First-principles data

When PdAgCuSe4 [Imma, orthorhombic] is calculated with WC, the density of electronic states g(E) within roughly 0.4 eV on either side of the Fermi level is 0.578 states/eV per atom. When TiMnPdCd [Pmmm] is calculated with PBEsol+DMFT, the maximum PM-phase persistent d-shell moment is 1.963 μ_B, the largest instantaneous d-shell magnetic moment is 2.705 μ_B and the mass enhancement m*/m is 3.219. When RhNi6Ag [P4/mmm, tetragonal] is calculated with optPBE-vdW, the net spin moment is 0.53 Bohr magnetons per atom. We ran r2SCAN-L on CsCl-type cobalt monosilicide [Pm-3m, cubic] and found that its volume per atom is 10.6 Å3/atom. When Ca2Hf2S3O3 [Fmm2] is calculated with DFT-r2SCAN, the formation energy from the elements is -2.78 eV atom⁻¹. We ran r2SCAN+D3(BJ) on C7H10N2O2 [P-1, triclinic] (at 2 gigapascals) and found that its calculated E_g (direct) is 4.655 eV. We ran DFT-PBEsol on La5AgS8 [I-4, tetragonal] (-0.8% isotropic strain within the (100) plane) and found that its elastic strain energy is 1.213 meV per atom and its ⟨σ_∥⟩ (tension positive) is -1.179 GPa. When Fe2CoNi [P4/mmm, tetragonal] (-3% isotropic strain within the (110) plane) is calculated with EAM (force field) (remark: doubtful: it relaxed to a cell whose proportions differ from the given one's by over 8%), the elastic strain energy is 22.31 meV per atom and the ⟨σ_∥⟩ (tension positive) is -11.18 GPa. We ran r2SCAN+rVV10 on Nb4MnCrB4 [P4/m, tetragonal] and found that its density of electronic states g(E) within roughly 0.2 eV on either side of the Fermi level is 0.333 states/eV per atom. Measurements on LaN (Fm-3m) find a volume of 18.30 Å³/atom (diffraction). We ran DFT-r2SCAN on rocksalt lanthanum nitride and found that its volume per atom is 18.7 Å3/atom. We ran DFT-PBEsol on Ca2Ir4InGe3 [P-4m2, tetragonal] and found that its density of electronic states g(E) within roughly 0.2 eV on either side of the Fermi level is 0.440 states/eV per atom. We ran DFT-HSE06 on MnNi5Ga6 [Immm] (+2% biaxial strain in the (001) plane) (remark: not the ground state; doubtful: it relaxed to a cell whose proportions differ from the given one's by over 8%) and found that its volume per atom is 12.8 Å3/atom. We ran DFT-PBEsol on MgCoGe [P4/nmm, tetragonal] and found that its C33 is 165.9 GPa, its C44 is 39.10 GPa, its Poisson's ratio from the Hill-averaged bulk and shear moduli is 0.281, its longitudinal sound speed in the polycrystalline material is 5.437 km s⁻¹, its speed of sound (shear waves, polycrystal) is 2.998 km s⁻¹ and its Debye temperature Θ_D from the average sound velocity is 402.9 K. We ran SCAN on SnSi2O6 [C222, orthorhombic] (at the lattice parameters of Si2GeO6) (remark: doubtful) and found that its hole effective mass m_h* harmonically averaged over directions is 2.048 m_e. We ran DFT-r2SCAN on Li2MgNi3H9 [P-3m1, trigonal] (-1.5% isotropic strain within the (0001) plane) and found that its relative change in the (0001) interplanar spacing is 1.343 %. When inverse Heusler Mn2CoGe [F-43m, cubic] (-0.75% isotropic strain within the (001) plane) is calculated with SevenNet-0 (machine-learned potential), the volume per atom is 11.7 Å3/atom.